cadmium zinc oxide CdZn₃O₄ (space group Pm, No. 6)
functional: DFT-PBEsol
remark: doubtful: the gap is so narrow that the bands may be inverted
directional harmonic mean hole mass ⟨1/mh*⟩⁻¹: 0.198 m_0

Ge5Si3 (space group P3m1), -3.6% uniaxial strain along [0001]
functional: DFT-r2SCAN
average volume per atom: 21.2 A^3/atom

Rh₆ScC₂Te₂ (space group Pm, No. 6)
functional: DFT-PBE
remark: doubtful: it includes the strain energy of another functional's geometry
E_f: -0.12 eV per atom

SnGeS₂ (space group P4/nmm, No. 129)
functional: DFT (LDA)
frequency of the lowest Γ-point optical mode (negative values denote imaginary frequencies): 28.67 cm-1

carbon, atomically thin sheet, in-plane uniaxial ε = +2%, ⊥ shortest lattice translation
functional: CHGNet 0.3.0 (machine-learned potential)
strain-induced change in total energy: 7.269 meV atom⁻¹
uniaxial stress as force per unit width (positive for tension): 5.003 N/m

cobalt nickel silicide CoNiSi₄ (space group R-3m, No. 166), (0001) biaxial strain, ε = +2%
functional: DFT (LDA)
average volume per atom: 12.7 A^3/atom

TaHfC2 (space group P-6m2)
functional: DFT-r2SCAN
average volume per atom: 12.5 A^3/atom

manganese cobalt silicide Mn₃Co₂Si₃ (space group Cmcm, No. 63)
functional: DFT-PBE
average volume per atom: 11.3 A^3/atom

Li₇Sn₂ intermetallic (space group Cmmm, No. 65)
functional: PET-OMAD-S (machine-learned potential)
E_f: -0.40 eV per atom
lab value: formation enthalpy = -360.9 kJ/mol (powder, calorimetry)

Ni₂SiAs (space group Pmn2₁, No. 31)
functional: DFT-PBEsol
remark: doubtful
total density of states (TDOS) at EF: 0.455 states/eV per atom

Hg₆PAs₃ (space group R-3m, No. 166)
functional: DFT-r2SCAN
average volume per atom: 26.4 A^3/atom

tungsten molybdenum sulfide WMo₃S₈ (space group Pmm2, No. 25), (010) biaxial strain, ε = -0.75%
functional: HSE06@PBE
theoretical electronic band gap: 1.40 eV